Simulation summary

| crystal | symmetry | experimental value | functional | formation energy per atom [eV atom⁻¹] |
|---|---|---|---|---|
| Pt2Si | I4/mmm, no. 139 | formation enthalpy = -190 kJ/mol (298.15 K, calorimetry) | r2SCAN | -0.8 |
| SeSn | R3m, no. 160 | SeSn (Pnma): formation enthalpy = -21.7 kcal/mol, or -0.471 eV/atom (298 K, hot-zone calorimetry) | r2SCAN | -0.4 |
| BiSI | P3m1 | BiSI (Pnma): formation enthalpy = -121.2 kJ/mol (powder, 298 K, EMF with an ionic-liquid electrolyte) | r2SCAN+D4 | -0.5 |
| BeCl4Hg | P42/m, no. 84 | - | r2SCAN+rVV10 | -1.2 |
| Ag7Ga5Ti4 | P4/mmm, no. 123 | - | r2SCAN+rVV10 | -0.3 |
| BiKO6Ti2 | C2/m, no. 12 | - | HSE06 | -2.4 |
| CuFeGeNi | Pmmm, no. 47 | - | r2SCAN | 0.0 |
| Pb3O2(CO3) | Pnma | formation enthalpy = -1.32 eV/atom (298 K) | r2SCAN+rVV10 | -1.4 |
| AgFRaTe | P4/nmm, no. 129 | - | r2SCAN+rVV10 | -2.2 |
| BaFS2Sb | Pmn21, no. 31 | - | r2SCAN+rVV10 | -2.0 |
| F6O11Tc4 | P-1, no. 2 | - | r2SCAN+rVV10 | -1.7 |
| ThPd | Cmcm | - | r2SCAN | -0.8 |
| NdTiO2N | P212121 | - | r2SCAN | -2.9 |
| Cu2SnS3 | Cc | formation enthalpy = -263.8 kJ/mol (powder, measured enthalpy of 2CuS + SnS reaction) | r2SCAN | -0.4 |
| CoH6K3O6 | R-3c, no. 167 | - | r2SCAN+rVV10 | -1.4 |
| Br2ClCs | Pnma, no. 62 | - | r2SCAN+rVV10 | -1.2 |
| IIrS | F-43m, no. 216 | - | r2SCAN | -0.3 |
| DyPd2Ga3 | P6/mmm | - | r2SCAN | -0.8 |
| Br6CuLiTe | R3, no. 146 | - | r2SCAN+D4 | -0.7 |
| AgPt7 | Fm-3m, no. 225 | - | r2SCAN | 0.0 |
| MnMoN2 | Pbcm, no. 57 | - | r2SCAN | -0.6 |
| hexagonal BiK3 | P63/mmc, no. 194 | formation enthalpy = -226.5 kJ/mol, or -0.5869 eV/atom | r2SCAN+rVV10 | -0.5 |
| CdLi4P2 | P3m1, no. 156 | - | r2SCAN+rVV10 | -0.6 |
| Cl4FHfIn | C2/m, no. 12 | - | r2SCAN+rVV10 | -2.2 |